Computed values

Measurements on Sr2CuFeO3S (P4/nmm) find an ordered moment of 3.42 μB (for Fe, 1.5 K, neutron powder diffraction). We ran HSE06 on Sr₂CuFeO₃S (#129) and found that its largest spin moment on one atom is 4.152 μB.